First-principles data

* LiReAl2 [No. 139]: r²SCAN magnetic moment 0.0 μ_B/atom
* RbKBr2 [No. 225]: r²SCAN+rVV10 formation energy -2.0 eV atom⁻¹
* TiMoNi6 [P-6m2]: GGA-PBEsol mass density 9.06 g/cm³, total DOS at the Fermi energy 0.58 per eV per atom
* Au3Bi [No. 223]: r²SCAN mass density 15.89 g/cm³, E_coh 2.96 eV atom⁻¹, total DOS at the Fermi energy 0.423 per eV per atom
* NaLiBe2F6 [No. 15]: r²SCAN optical permittivity ε_opt 1.90
* TeO2Cl2 [No. 64]: r²SCAN+D4 V/N 20 Å³ per atom
* CsAl(SeO4)2 [No. 147]: r²SCAN (remark: without LO-TO splitting) maximum zone-center phonon frequency (no LO-TO splitting) 974 cm⁻¹
* KTaN2 [No. 122]: HSE formation energy -1.0 eV atom⁻¹
* Zn3SbBr3 [No. 6]: DD-RSH-CAM with spin-orbit coupling calculated band gap 2.2 eV
* Li4H3 [No. 123]: r²SCAN spectral width of the transparent region above the lowest plasmon frequency 0.01 eV, energy width of the hyperbolic regime 0.00 eV, C* 5, CIE L* 43, CIE a* -2, b* component in CIE L*a*b* color space -5
* AlS [No. 164]: r²SCAN+rVV10 electron band mass 0.56 m0
* BiSeI [No. 59]: r²SCAN+rVV10 calculated E_g^dir 1.06 eV [experiment: BiSeI (Pnma): smallest direct gap = 1.39 eV (film, room-temperature photoluminescence peak)]